First-principles data

Os1 Ta3 (P4/mmm, tetragonal) / DFT (r2SCAN) / shear modulus 114 GPa / Young's modulus 298 GPa
NaFe2OF5 (Imm2) / r2SCAN+U / volume 12.6 Å³/atom
tin dichloride (R-3, rhombohedral) / r2SCAN+rVV10 / volume 31.4 Å³/atom; vs experimental value: SnCl2 (Pnma): volume 26.49 Å³/atom (diffraction)
caesium copper trichloride (C2/c, monoclinic) / DFT (r2SCAN) / volume 27.8 Å³/atom; vs experimental value: CsCuCl3 (P6122): volume 26.94 Å³/atom (diffraction)
Mo3 Sc2 Si1 (P6_3/mmc, hexagonal) / DFT (PBE) / net magnetic moment 0.00 μB/atom
Mg2 Mn3 O8 (R-3m, rhombohedral) / r2SCAN+U (remark: the magnetic order is undecided) / largest atomic moment 2.68 μB / magnetisation 0.74 T / lead of parallel spins over the best other order -0.3 meV per magnetic atom
Be2 Ca1 N2 (P-3m1, trigonal) / DFT (r2SCAN) / shear modulus 147 GPa / Young's modulus 339 GPa
Lu2YO3F3 (P-3m1) / DFT (r2SCAN) / formation energy -4.16 eV/atom
Ba2 Cr1 O6 Tc1 (P6_3mc, hexagonal) / r2SCAN+U / formation energy -2.59 eV/atom
Ag1 F6 Ni1 Rb1 (F-43m, cubic) / r2SCAN+U / density 4.54 g/cm³ / energy above competing phases 64 meV/atom
AgI (P63cm) / r2SCAN+rVV10 / net magnetic moment 0.00 μB/atom
BaCrO3 (Cc) / r2SCAN+U+rVV10 / largest atomic moment 1.51 μB / magnetisation 0.00 T / lead of parallel spins over the best other order -12.2 meV per magnetic atom
Cl5 O1 Re1 Tl1 (Ama2, orthorhombic) / r2SCAN+rVV10 / largest atomic moment 0.30 μB / magnetisation 0.00 T / lead of parallel spins over the best other order -7.9 meV per magnetic atom
Fe2 O4 Sr1 (I-4, tetragonal) / r2SCAN+U / calculated least direct gap 3.25 eV
B2 Ni1 W1 (Pnma, orthorhombic) / DFT (r2SCAN) / density 12.07 g/cm³ / energy above competing phases 32 meV/atom / cohesive energy 6.59 eV/atom / states at Fermi level 0.22 per eV per atom
Zn2FeOCl5 (Pmm2) / r2SCAN+U+rVV10 / density 3.15 g/cm³ / energy above competing phases 28 meV/atom
F6 Ni1 Pd2 (P4_2/mnm, tetragonal) / r2SCAN+U / density 5.45 g/cm³ / energy above competing phases 16 meV/atom
Hf3 Pt3 Rh1 (R-3, rhombohedral) / DFT (r2SCAN) / net magnetic moment 0.00 μB/atom
Au1 Na1 S1 (Fddd, orthorhombic) / DFT (r2SCAN) / net magnetic moment 0.00 μB/atom
ScOs2O6 (C2/m) / DFT (r2SCAN) (remark: the magnetic order is undecided) / largest atomic moment 0.75 μB / magnetisation 0.00 T / lead of parallel spins over the best other order -3 meV per magnetic atom
B4 Nb3 (Immm, orthorhombic) / DFT (r2SCAN) / bulk modulus 284 GPa
Co1 Mn1 O6 Sr1 Y1 (P-1, triclinic) / r2SCAN+U / largest atomic moment 2.92 μB / magnetisation 0.73 T / lead of parallel spins over the best other order 5 meV per magnetic atom
Bi2 Gd1 (C2/m, monoclinic) / DFT (r2SCAN) / density 10.51 g/cm³ / energy above competing phases 84 meV/atom / cohesive energy 3.50 eV/atom / states at Fermi level 0.41 per eV per atom
Ag1 As2 Hg1 La1 (P3m1, trigonal) / r2SCAN+rVV10 / density 8.26 g/cm³ / cohesive energy 3.55 eV/atom
SrNi2As2 (I4/mmm) / BEEF-vdW / net magnetic moment 0.00 μB/atom
Au1 Rb2 S2 Tl1 (C2/c, monoclinic) / DFT (PBEsol) / Debye mean of the sound speeds 0.88 km/s / highest sound speed in any direction 2.62 km/s / lowest sound speed in any direction 0.44 km/s / acoustic impedance of a polycrystal 10.8 MRayl / least lattice thermal conductivity at 300 K by Cahill's model 0.19 W/(m K)
Ag3 Cl6 Y1 (R-3, rhombohedral) / hybrid DFT (HSE06) / calculated least direct gap 4.58 eV
Br6 Cs2 Sc1 Tl1 (Fm-3m, cubic) / r2SCAN+rVV10 / density 4.37 g/cm³ / energy above competing phases 33 meV/atom / cohesive energy 3.52 eV/atom
Mn1 O6 U2 (P4_2/mnm, tetragonal) / DFT (PBEsol) / largest atomic moment 3.95 μB / magnetisation 0.66 T / lead of parallel spins over the best other order 1 meV per magnetic atom
Cl5 Mn4 N1 (P31m, trigonal) / r2SCAN+U / net magnetic moment 0.00 μB/atom
N4 Nb3 O2 Rb1 (C2/c, monoclinic) / r2SCAN+rVV10 / calculated least direct gap 1.75 eV
MnCrTeSeBr (Pnma) / DFT (r2SCAN) / formation energy -0.81 eV/atom